DFT results

1. LuAgH₂F₂ (R3m, #160): PBE+D3(BJ) length of lattice vector a 3.536 angstrom, c 23.36 angstrom, volumetric mass density 6.358 g/cc, average nearest-neighbor distance 2.049 angstrom
2. CsCoFeF₆ (C2/c, #15): PBE+U length of lattice vector a 10.55 angstrom, b lattice parameter 10.64 angstrom, c 7.423 angstrom, angle β between the conventional lattice vectors a and c 134.5 deg
3. ordered Mg₀.₅Zn₀.₅S₀.₂₅Se₀.₇₅ (P3m1, #156), under biaxial strain of -1% in the (0001) plane: DFT-PBEsol length of lattice vector a 3.998 angstrom, c 13.33 angstrom, volumetric mass density 4.034 g/cc, average nearest-neighbor distance 2.430 angstrom, shortest bond length from Zn to its first coordination sphere 2.320 angstrom, maximum distance from Zn to its first-shell neighbors 2.451 angstrom
4. Hf3ZrO8 (Amm2): DFT-PBE length of lattice vector a 3.598 angstrom, b lattice parameter 7.193 angstrom, c 10.48 angstrom, volumetric mass density 9.239 g/cc, average nearest-neighbor distance 2.066 angstrom, shortest bond length from O to its first coordination sphere 2.062 angstrom
5. Mg4SeTe3 (P3m1), +0.75% biaxial strain in the (0001) plane: DFT-PBE length of lattice vector a 4.555 angstrom, c 14.58 angstrom, volumetric mass density 3.542 g/cc, average nearest-neighbor distance 2.735 angstrom, shortest bond length from Se to its first coordination sphere 2.590 angstrom, maximum distance from Se to its first-shell neighbors 2.706 angstrom
6. VSn2 (Fddd), +1.6% uniaxial strain along [010]: DFT-PBEsol length of lattice vector a 5.417 angstrom, b lattice parameter 9.504 angstrom, c 18.44 angstrom, volumetric mass density 8.069 g/cc, average nearest-neighbor distance 2.772 angstrom, shortest bond length from Sn to its first coordination sphere 2.758 angstrom [measured: VSn2 (Fddd): a = 5.485, b = 9.488, c = 18.667 Å (diffraction, on the paper's own axes)]
7. Sc₅NiSb₃ (P6₃/mcm, #193): DFT-PBE length of lattice vector a 8.583 angstrom, c 5.983 angstrom, volumetric mass density 5.645 g/cc, average nearest-neighbor distance 2.808 angstrom
8. As₂Te₃, two-dimensional (2D) nanosheet, uniaxial ε = -0.75% along the shortest lattice translation: DFT-PBEsol length of lattice vector a 3.944 angstrom, b lattice parameter 10.01 angstrom, average nearest-neighbor distance 2.712 angstrom, thickness between the outermost atoms 5.995 angstrom, shortest bond length from As to its first coordination sphere 2.636 angstrom, maximum distance from As to its first-shell neighbors 2.922 angstrom